DFT results

formula  case  theory  volume per atom [Å³/atom]  observed
wurtzite ZnO  uniaxial strain ε = +2% along [0001]  Tersoff (force field)  11.9  unstrained ZnO (P63mc): volume = 11.80 Å³/atom (diffraction)